[r²SCAN] NaTaWO6 (sodium tantalum tungsten oxide) in No. 46: density = 5.77 g/cm³, energy above competing phases = 28 meV/atom, cohesive energy = 6.40 eV/atom
[GGA-PBE] Be2PN3 in No. 44: shear modulus = 182 GPa, Young's modulus = 428 GPa
[HSE] Cu6I5Cl in No. 156: calculated least direct gap = 2.41 eV
[r²SCAN] Sr2CoO3F in No. 41: largest atomic moment = 2.65 μB, magnetisation = 0.00 T, lead of parallel spins over the best other order = -129 meV per magnetic atom [measured: Sr2CoO3F (alloy, I4/mmm): ordered moment 3.18 μB (for Co, 3 K, neutron powder diffraction)]
[r²SCAN] LaAuZnGe (lanthanum gold zinc germanide) in No. 38: formation energy = -0.76 eV per atom
[r2SCAN+D4] Ge2H2O3 in No. 227: net magnetic moment = 0.00 μB per atom
[optB86b-vdW] Sr-Mg-Sn compound SrMgSn in No. 186: net magnetic moment = 0.00 μB per atom
[r²SCAN] Cs2TeBr2F4 in No. 139: volume = 31.7 Å³ per atom
[GGA-PBEsol] ilmenite-type sodium manganese trichloride, bands: pbesol: width W of the frontier d bands = 1.01 eV, strongest hopping in the frontier d bands = 0.132 eV, spread of the frontier d orbitals' levels = 0.70 eV
[r2SCAN+U] beta-zinc pyrovanadate in No. 12: net magnetic moment = 0.00 μB per atom
[HSE] LaHfN2F in No. 140: calculated band gap = 2.28 eV
[HSE] Ba3Tm2O6 (barium thulium oxide) in No. 12: formation energy = -3.08 eV per atom